| crystal | space group | functional | average volume per atom [Å³/atom] | expt. |
|---|---|---|---|---|
| hafnium(IV) telluride (HfTe₂) | No. 164 | r2SCAN | 32.3 | - |
| AlB2-type vanadium diboride | No. 191 | WC | 7.7 | volume 7.93 Å³/atom (295 K, diffraction) |